According to GGA-PBEsol, trigonal O<sub>6</sub>SSrW (space group P3) has an average volume per atom of 14 Å^3/atom.

At the AM05 level, cubic CaF<sub>6</sub>NaRb<sub>2</sub> (space group Fm-3m) (remark: doubtful: a missing or small moment may come from starting with too little spin, or none) shows a density of states N(E) averaged over approximately E<sub>F</sub> ± 0.2 eV of 2.110 states/eV per atom.

According to r²SCAN, tetragonal AgAl<sub>6</sub>Ca (space group P4/mmm) has a density of states N(E) averaged over approximately E<sub>F</sub> ± 0.2 eV of 0.175 states/eV per atom.

At the r2SCAN+D4 level, BaSrBiBr (space group R-3m) shows an average volume per atom of 42 Å^3/atom.

According to GGA-PBEsol, tetragonal As<sub>2</sub>BaMg<sub>2</sub> (space group I4/mmm) has an average volume per atom of 25 Å^3/atom.

At the LDA level, rhombohedral Au<sub>5</sub>W (space group R32) (remark: doubtful: it includes the strain energy of another functional's geometry) shows an E<sub>form</sub> of 0.3 eV per atom.

At the GGA-PBEsol level, orthorhombic AgLaO<sub>3</sub> (space group Ama2) shows an average volume per atom of 15 Å^3/atom.

At the Hartree-Fock level, cubic LiOsPbTa (space group F-43m) shows a calculated direct band gap of 6.834 eV.

According to LDA, rhombohedral Cd<sub>3</sub>MgTe<sub>5</sub>Zn (space group R3m) (remark: doubtful: it includes the strain energy of another functional's geometry) has an E<sub>form</sub> of -0.4 eV per atom.

At the GGA-PBEsol level, monoclinic AlV (space group P2<sub>1</sub>/m) shows a density of states N(E) averaged over approximately E<sub>F</sub> ± 0.2 eV of 0.714 states/eV per atom, an avg. Fermi velocity v<sub>F</sub> of 2.614 10⁵ m/s, a polarization-averaged intraband plasma energy of 3.536 eV and a mean ρ<sub>0</sub> × λ over crystal directions of 13.09 10⁻¹⁶ Ω m².

According to LDA, rhombohedral AgGaMg<sub>2</sub> (space group R3m) has an average volume per atom of 18 Å^3/atom.

At the GGA-PBEsol level, Cu5Au (space group C2/m) shows an average volume per atom of 12 Å^3/atom.

According to r²SCAN, tetragonal B<sub>2</sub>GaInN<sub>4</sub> (space group I-42m) has a lowest zone-center optical phonon frequency (negative if imaginary) of 209.9 cm⁻¹, a lattice thermal conductivity at 300 K, averaged over x, y and z of 27.47 W/m-K, a phonon thermal conductivity κ<sub>ph</sub> in the plane normal to c at 300 K of 27.04 W/m-K, a c-axis phonon thermal conductivity κ<sub>ph</sub> at T = 300 K of 28.32 W/m-K and a Tr(κ<sub>L</sub>)/3 at 300 K with zero isotopic mass variance of 27.80 W/m-K.

According to MACE-MPA-0 (machine-learned potential), hexagonal GeIn<sub>2</sub>Pd<sub>3</sub> (space group P6/mmm) has a VRH shear modulus G of 36.08 GPa, a Hill-averaged Young's modulus of 96.01 GPa, an elastic stiffness c11 of 147.6 GPa, an elastic stiffness c12 of 74.79 GPa, an elastic stiffness c13 of 60.78 GPa and an elastic stiffness c33 of 162.5 GPa.

At the LDA level, trigonal O<sub>6</sub>Os<sub>2</sub>Sr (space group P-31m) (+0.5% (0001) biaxial strain) shows a calculated energy gap of 0.0 eV.

At the SCAN level, rhombohedral Al<sub>3</sub>GaN<sub>4</sub> (space group R-3m) shows an average volume per atom of 8 Å^3/atom.

According to SevenNet-l3i5 (machine-learned potential), tetragonal GeVW (space group I4mm) has a lowest zone-center optical phonon frequency (negative if imaginary) of 120.7 cm⁻¹.

According to GGA-PBEsol, orthorhombic AgAlCu<sub>2</sub> (space group Pmm2) has an E<sub>form</sub> of -0.1 eV per atom.

According to SOGGA, trigonal Ba<sub>3</sub>Se<sub>2</sub>Te (space group P-3m1) has a hole eff. mass (directional harmonic avg.) of 0.469 m_0, a VRH shear modulus G of 20.95 GPa, a Hill-averaged Young's modulus of 53.05 GPa, an elastic stiffness c11 of 64.05 GPa and an elastic stiffness c12 of 20.51 GPa.

At the r2SCAN+D4 level, rhombohedral CdSeTe<sub>3</sub>Zn<sub>3</sub> (space group R3m) shows a lowest zone-center optical phonon frequency (negative if imaginary) of 30.26 cm⁻¹, an average high-frequency dielectric constant of 7.484 and a n<sub>∞</sub> (orientational average) of 2.736.

According to optB88-vdW, WMo2S4Te2 (space group Cm) (+1% uniaxial strain along [010]) has a calculated energy gap of 0.7 eV.

According to GFN1-xTB (tight binding), 1T-platinum disulfide (+1.5% (10-10) biaxial strain) (remark: without LO-TO splitting) has a top zone-centre optical mode of 450 cm⁻¹. As measured, PtS2 (P-3m1) has a highest zone-centre phonon of 343 cm⁻¹ (film, Raman).

At the r²SCAN level, NaLi3Zr2Se6 (space group C2) shows a volumetric mass density of 4.475 g cm⁻³, a mean distance to the closest neighbouring atom of 2.710 angstrom, a lattice parameter along the a axis of 6.800 angstrom, a lattice constant b of 11.68 angstrom, a c of 6.909 angstrom and a conventional unit-cell parameter β of 108.8 deg.

At the vdW-DF-C09 level, NaYSeTe (space group I212121) (+0.8% biaxial strain in the (001) plane) shows a calculated energy gap of 2.2 eV.

According to r²SCAN, rhombohedral AlAuLaPt (space group R3m) has a room-temperature resistivity of 21 μΩ·cm.

At the r2SCAN+SOC level, tetragonal CuFSrTe (space group P4/nmm) (under uniaxial strain of +1.2% in the [100] direction) shows an average volume per atom of 21 Å^3/atom.

At the rMS-RPBEl level, Li2Ag2TiSe4 (space group C222) shows an E<sub>form</sub> of -0.7 eV per atom.

According to r²SCAN, orthorhombic CoNiTiZn (space group F222) (remark: doubtful: the average over energy may be far from the value at the Fermi level itself, and can even change the other way) has a density of states N(E) averaged over approximately E<sub>F</sub> ± 0.4 eV of 0.527 states/eV per atom.

According to GGA-PBEsol, monoclinic Co<sub>2</sub>IrNiZr<sub>2</sub> (space group C2/m) has an E<sub>form</sub> of -0.5 eV per atom.

At the r²SCAN level, rhombohedral Al<sub>2</sub>N<sub>7</sub>Sc<sub>5</sub> (space group R-3m) (+1% (0001) biaxial strain) shows a strain energy per atom of 3.513 meV atom⁻¹ and an average in-plane normal stress (+ tensile, − compressive) of 5.270 GPa.

According to GGA-PBEsol, monoclinic PbSn<sub>2</sub>Ta<sub>9</sub> (space group C2/m) (-2.4% (100) biaxial strain) has a lattice parameter along the a axis of 10.01 angstrom, a lattice constant b of 6.052 angstrom, a c of 7.232 angstrom, a volumetric mass density of 15.80 g cm⁻³, a mean distance to the closest neighbouring atom of 2.867 angstrom and a shortest Pb nearest-neighbour distance of 2.924 angstrom.

According to HISS, cubic Br<sub>6</sub>GeSr (space group Fm-3m) has a calculated direct band gap of 1.879 eV, a VRH shear modulus G of 6.11 GPa, a Hill-averaged Young's modulus of 16.65 GPa, an elastic stiffness c11 of 49.66 GPa, an elastic stiffness c12 of 5.31 GPa and an elastic stiffness c44 of 1.53 GPa.